Computed values

| Crystal | Symmetry | System | Theory | Result | observed |
|---|---|---|---|---|---|
| BiAu₆Ag₂Sb | C2, #5 | - | HISS | density of states within about 0.2 eV of the Fermi energy 0.283 states/eV per atom | - |
| δ′-Ti₂N | I4₁/amd, #141 | - | SevenNet-l3i5 (machine-learned potential) | V/N 12.8 Å^3/atom | volume = 12.58 Å³/atom (diffraction) |
| Al₂CoMn | P4/mmm, #123 | - | PBEsol | formation energy -0.40 eV/atom | - |
| Cr₄Mo₂V₃ | P3̄m1, #164 | at 10 GPa | r2SCAN | V/N 12.4 Å^3/atom | - |